DFT results

orthorhombic germanium monoselenide, sheet, number of layers: 2 by RPBE => electron affinity 3.39 eV; vs measured: GeSe (Pnma): electron affinity = 4.27 eV (ionisation energy less the band gap)